{"formula": "BaLa2O3", "sg": "P-3m1, No. 164", "xc": "DFT-PBEsol", "remark": "without LO-TO splitting", "highest-frequency Γ mode without LO–TO splitting [cm^-1]": 327}
{"formula": "Zr2FeGe", "sg": "P21/m, No. 11", "xc": "DFT-HSE06", "remark": "doubtful: it relaxed to a cell whose proportions differ from the given one's by over 8%; without LO-TO splitting", "highest-frequency Γ mode without LO–TO splitting [cm^-1]": 254}
{"formula": "TaPO5", "sg": "P4/nmm", "case": "at 5 GPa", "xc": "DFT-PBEsol", "remark": "without LO-TO splitting", "highest-frequency Γ mode without LO–TO splitting [cm^-1]": 1190}
{"formula": "indium vanadate-V", "xc": "DFT-PBEsol", "remark": "without LO-TO splitting", "highest-frequency Γ mode without LO–TO splitting [cm^-1]": 805, "expt.": "InVO4 (Cmcm): highest zone-centre phonon 918 cm⁻¹ (Raman)"}